DFT results

Sc₄Ru in R3̄m
functional: DFT-r2SCAN
atomic volume: 21 A^3/atom

K₄Pb₄As₂SbP in Cm
functional: DFT-r2SCAN
atomic volume: 34 A^3/atom

orthorhombic CaF₂
functional: DFT-r2SCAN
atomic volume: 12 A^3/atom
measured: CaF2 (Fm-3m): volume = 13.50 Å³/atom (100 K, diffraction)

Cd₂Ge₃O₈ in C2/m, +1.2% uniaxial strain along [100]
functional: DFT-PBEsol
atomic volume: 11 A^3/atom